First-principles data

compound	space group	case	experiment	functional	remark	result
L12 Fe3Pd	-	P = 3 GPa, initial structure Pm-3m	Fe3Pd (Pm-3m) at ambient pressure: a = 3.818 Å (diffraction)	DFT (PBE)	-	unit cell dimension a 3.705 Å; ρ_calc 8.943 g/cc; mean nearest-neighbor separation 2.620 Å; min. NN distance for Pd 2.620 Å
ScAlB2N4	P1	P1 order with 67% unlike pairs	-	DFT-LDA	doubtful: it includes the strain energy of another functional's geometry	formation enthalpy -1.56 eV/atom
ZnCdAsCl	P-6m2	-	-	PET-OMAD-S (machine-learned potential)	-	lowest zone-centre optic mode frequency (negative when imaginary) -34.74 1/cm
ScIn3O6	R3	under uniaxial strain of +2% in the [11-20] direction, other dimensions fixed	-	MACE-MPA-0 (machine-learned potential)	-	strain energy Es 4.172 meV/atom; tension-positive uniaxial stress 5.131 GPa
Ag2ZnO2	P21/c	+2% equibiaxial strain in (100)	-	DFT (PBE)	-	unit cell dimension a 8.147 Å; b lattice parameter 5.883 Å; c 6.358 Å; ρ_calc 6.826 g/cc; mean nearest-neighbor separation 2.072 Å; shortest center-to-vertex distance in the O coordination polyhedron 1.973 Å
Ti2ZrSi2	I4/mmm	-	-	MACE-MPA-0 (machine-learned potential)	-	compression modulus 134 GPa
BaCaF4	P4/mmm	+3% biaxial strain parallel to (001), zero out-of-plane strain	-	r2SCAN meta-GGA	-	calculated minimum direct band gap 6.903 eV
GaBAs2	R3m	-	-	AM05	-	atomic volume 18.0 Å³ per atom
HfZrMo4N6	R3	-1.6% equibiaxial strain in (0001)	-	BLYP	-	density of states N(E) averaged over approximately EF ± 0.4 eV 0.391 states/eV per atom
Sn2SiS4	P21/c	+4.5% strain applied along the [010] axis	unstrained Sn2SiS4 (monoclinic, P21/c): band gap 2.0 eV	r2SCAN meta-GGA	-	calculated energy band gap 2.08 eV
SnTiN2	R-3m	-	-	SevenNet-l3i5 (machine-learned potential)	-	formation enthalpy -0.46 eV/atom
Ni8GeSi7	Pm	+1.5% equibiaxial strain in (100)	-	DFT-LDA	-	density of states N(E) averaged over approximately EF ± 0.4 eV 0.306 states/eV per atom
BaSrZrHfO6	Pmmm	-	-	DFT (PBE)	-	conduction-band effective mass 0.47 m_e
Ta2VMoP4	Pm	+2% strain applied along the [010] axis	-	DFT (PBE)	-	atomic volume 15.4 Å³ per atom
Cu2WS2Se2	-	two-dimensional structure, biaxial in-plane strain ε = -1.6%	-	PW91	doubtful	electron affinity (EA) 3.96 eV
CdAl2Se4	Fd-3m	-	CdAl2Se4 (I-4): volume 25.20 Å³/atom (diffraction)	PET-OMAD-S (machine-learned potential)	-	atomic volume 22.6 Å³ per atom